DFT results

Compound  Space group  System  Theory  Remark  Result  expt.
ZnNbF₆  P312, no. 149  +2.4% biaxial (0001) strain at constant perpendicular cell length  PBEsol+DMFT  -  max. long-lived d moment (PM state) 0.930 Bohr magnetons; maximum equal-time d-shell moment 1.325 Bohr magnetons  -
CoNi₄Al₅  P4/mmm, no. 123  -  DFT (r2SCAN)  -  ρ(300 K) 7.7 uOhm cm  -
LiMnO₂  P2/c, no. 13  -  DFT-PBEsol  -  formation enthalpy -1.90 eV/atom  LiMnO2 (Pmmn): formation enthalpy -839.4 kJ/mol (powder, 300 K)
Zn₂Hg₄Se₅Te  P3m1, no. 156  (101̄0) in-plane biaxial strain of +2%  PET-MAD-S 1.6 (machine-learned potential)  -  energy relative to the unstrained structure 5.271 meV atom⁻¹; avg. in-plane stress (+ = tension) 1.486 GPa  -
CaRh3InGe  P-6m2  -  AM05  -  formation enthalpy -0.43 eV/atom  -
AgCu2I4  P-42m  -1.2% biaxial strain in the (001) plane  PBEsol+D3(BJ)  doubtful: the average over energy may be far from the value at the Fermi level itself, and can even change the other way  mean density of states in a window of roughly ±0.2 eV centred on EF 0.806 states/eV per atom  -
AgBO₂  Cc, no. 9  -  mBJ  -  electron effective mass m* 0.87 mₑ  -
ceria (CeO₂)  -  (110) in-plane biaxial strain of -1.5%  r2SCAN0+SOC  -  calculated direct gap Eg,dir 4.695 eV  unstrained CeO2 (cubic fluorite, Fm-3m): smallest direct gap 3.27 eV (powder, UV-vis absorption)
ordered Ga₀.₇₅In₀.₂₅P₀.₇₅Sb₀.₂₅  Amm2, no. 38  -  MACE-MPA-0 (machine-learned potential)  -  compression modulus 68 GPa  -
Cu₂ThBr₆  P3̄1m, no. 162  -  optB88-vdW  doubtful  hole eff. mass (directional harmonic avg.) 1.815 mₑ  -
VAlC₂  P3m1, no. 156  -  DFT (r2SCAN)  -  mean density of states in a window of roughly ±0.2 eV centred on EF 0.274 states/eV per atom; mean Fermi speed 3.588 10⁵ m/s; polarization-averaged intraband plasma energy 3.101 eV; Drude ħω_p (ab-plane component) 3.056 eV; unscreened plasma frequency along c 3.189 eV; ρ0λ averaged over transport directions 20.13 10⁻¹⁶ Ω m²  -
Ti₄InSiN₂  P6̄m2, no. 187  -  DFT-PBEsol  -  volume per atom 13.0 Å³ per atom  -
CsNaPdH₂  I4mm, no. 107  (001) in-plane biaxial strain of -1.5%  LMBJ  -  calculated VBM–CBM gap 1.08 eV  -
Cu₂ZnSnSeTe₃  Cm, no. 8  -  DFT (r2SCAN)  -  volume per atom 27.2 Å³ per atom  -
CdHg₅Se₃Te₃  P3m1, no. 156  -  SG4  -  formation enthalpy -0.17 eV/atom  -
ScSe  P6̄m2, no. 187  -  LDA (VWN)  -  in-plane ρλ product 9.381 10⁻¹⁶ Ω m²; c-axis resistivity scaling figure of merit (ρ0λ) 13.39 10⁻¹⁶ Ω m²  -